First-principles data

Task: estimate the PET-OMAD-S (machine-learned potential) result for MgHg₂S₃ (#119).
Answer: mean atomic volume 24.3 Å^3/atom

Q: What does TPSS give for rutile SnO2 (P42/mnm) (+1.5% biaxial strain in the (001) plane)?
A: The reciprocal of the direction-averaged inverse hole effective mass is 1.441 m_e, the energy difference ΔE with respect to the unstrained lattice is 4.627 meV atom⁻¹ and the average of the two in-plane principal stresses (tension taken as positive) is 4.114 GPa.

Q: What does EAM (force field) give for hcp zirconium?
A: The lowest optical-branch frequency at the BZ center (negative for an imaginary mode) is 81.28 cm⁻¹.

Task: estimate the PBEsol on HSE06 bands+SOC result for BeZnS2 (P-4m2) (-1.2% uniaxial strain along [001]).
Answer: mean mobility of electrons over crystal directions at 300 K 114.7 cm² V⁻¹ s⁻¹, electron mobility along the stress direction at 300 K 113.1 cm² V⁻¹ s⁻¹, μ_n (⊥ stress, avg., 300 K) 115.4 cm² V⁻¹ s⁻¹, isotropically averaged hole mobility (T = 300 K) 88.97 cm² V⁻¹ s⁻¹, 300 K mobility of holes in the loading direction 90.97 cm² V⁻¹ s⁻¹ and μ_p (⊥ stress, avg., 300 K) 87.97 cm² V⁻¹ s⁻¹

Task: estimate the RPBE result for β′-AgCd.
Answer: electronic DOS in a window of about ±0.2 eV centered on the Fermi energy 0.273 states/eV per atom, mean Fermi velocity ⟨v_F⟩ 14.26 10⁵ m/s, Drude ħω_p (rms average over x, y and z) 8.820 eV and direction-averaged resistivity scaling figure of merit (ρ_0λ) 9.467 10⁻¹⁶ Ω m²

Q: What does DFT-PBEsol give for BaCdF4 (P4/mmm) (remark: doubtful)?
A: The reciprocal of the direction-averaged inverse hole effective mass is 1.908 m_e.

Task: estimate the DFT-r2SCAN result for YB₆ (yttrium hexaboride) (#221).
Answer: mean atomic volume 9.8 Å^3/atom

Task: estimate the DFT-r2SCAN result for TaMo2CN2 (P3m1).
Answer: ρλ along the c-axis 20.64 10⁻¹⁶ Ω m²

In experiments on MgGeO3 (Pbca) at ambient pressure, the optical gap is 5.68 eV (polycrystal, 295 K, diffuse reflectance).
Q: What does HSE06@PBE give for magnesium metagermanate ilmenite (at 12 GPa)?
A: The calculated energy gap is 6.36 eV.

When unstrained ZnTe (F-43m) is measured, the thermal conductivity is 18 W/(m K) (300 K). When unstrained ZnTe (cubic, F-43m) is measured, the thermal conductivity is 0.18 W/(cm K), or 18 W/(m K) (300 K).
Q: What does DFT-PBEsol give for wurtzite ZnTe (P63mc) (-1.2% biaxial strain in the (0001) plane)?
A: The lowest optical-branch frequency at the BZ center (negative for an imaginary mode) is 40.85 cm⁻¹, the lattice thermal conductivity (κ_xx + κ_yy + κ_zz)/3 at 300 K is 17.66 W/m-K, the κ_L (⊥ c, 300 K) is 17.59 W/m-K and the isotopically pure lattice thermal conductivity κ_pure at 300 K, averaged over x, y and z is 18.39 W/m-K.

Q: What does DFT-PBEsol give for LaI (P63/mmc)?
A: The c13 is 38.91 GPa, the c33 is 93.12 GPa, the c44 is 57.23 GPa, the Poisson's ratio (Voigt–Reuss–Hill average) is 0.220, the longitudinal wave speed c_L in a polycrystal is 3.762 km/s and the polycrystalline shear wave velocity is 2.253 km/s.

Experimentally, YB2 (P6/mmm) has a volume of 12.12 Å³/atom (diffraction).
Q: What does DFT-PBEsol give for AlB2-type yttrium diboride?
A: The mean atomic volume is 11.8 Å^3/atom.

When Sb (R-3m) is measured, the highest zone-centre phonon is 150 cm⁻¹ (at room temperature, by Raman spectroscopy, on crystalline antimony of 99.999% purity).
Q: What does DFT-PBEsol give for rhombohedral elemental antimony (remark: without LO-TO splitting)?
A: The maximum zone-center phonon frequency (no LO-TO splitting) is 139 cm⁻¹.

Experimentally, unstrained CsAu (Pm-3m) has a volume of 38.71 Å³/atom (diffraction).
Q: What does PET-OMat-S (machine-learned potential) give for CsAu (Pm-3m) (-0.5% biaxial strain in the (001) plane)?
A: The mean atomic volume is 41.5 Å^3/atom.

Q: What does HSE06@PBE give for Hf₃GeO₈ (#71)?
A: The calculated energy gap is 4.08 eV.

Q: What does DFT-PBE give for MoSi2-type Hf2Cu (I4/mmm) (remark: doubtful: it includes the strain energy of another functional's geometry)?
A: The formation energy is -0.16 eV/atom.